First-principles data

We ran GGA-PBE on the (100) surface of Sr2ZrSnO6 [P4/mbm] (5.8 Å film) and found that its calculated minimum direct energy gap is 2.791 eV.
We ran r2SCAN+rVV10 on the (001) surface of MoPt [Pmma] (4.9 Å film) and found that its DOS near EF (about ±0.2 eV) is 0.801 states/eV per atom.
We ran r2SCAN meta-GGA on I substituting for S (next to 1 Pt and 2 Zr) in a sheet of ZrPtS2Se2 (12.5% I) (remark: doubtful) and found that its electron affinity χ is 5.29 eV.
When hexagonal LaYRu6Si4 [P6/mmm, #191] is calculated with GGA-PBEsol (remark: doubtful: the cell and its end members may not have kept one structure), the enthalpy of mixing ΔH_mix from the P6/mmm end members YRu3Si2 and LaRu3Si2 is 6.504 meV atom⁻¹.
We ran GGA-PBEsol on the (100) surface of umangite (Cu3Se2) (film 6.2 angstroms in thickness) and found that its mean nearest-neighbour distance is 2.322 Å, its separation of the film's two opposite outermost atomic planes is 5.954 Å and its smallest interatomic separation is 2.301 Å.
We ran GGA-PBE on tetragonal Fe4Co3Ni [I4/mmm, #139] and found that its DOS near EF (about ±0.4 eV) is 0.921 states/eV per atom, its spin polarization P close to the Fermi level is -66.79 % and its maximum spin magnetic moment on a single atom is 2.796 μB.
Experiment gives VTe2 (P-3m1) a work function of 4.7 eV (film, 1 layer, (001) face, 300 K, synchrotron photoemission). When a two-dimensional crystal of CdI2-type vanadium ditelluride (2-layer slab) is calculated with rev-vdW-DF2, the work function φ is 4.84 eV.
We ran WC on Sb_Ta in orthorhombic TiTaO4 [Cmmm, #65] (-1% (100) epitaxial strain ({110} in tetragonal indexing), dopant fraction 1/4) (remark: doubtful) and found that its DOS near EF (about ±0.4 eV) is 0.316 states/eV per atom, its spin polarization P close to the Fermi level is 14.65 %, its net spin magnetization integrated over the cell is 0.601 μB and its maximum spin magnetic moment on a single atom is 0.161 μB.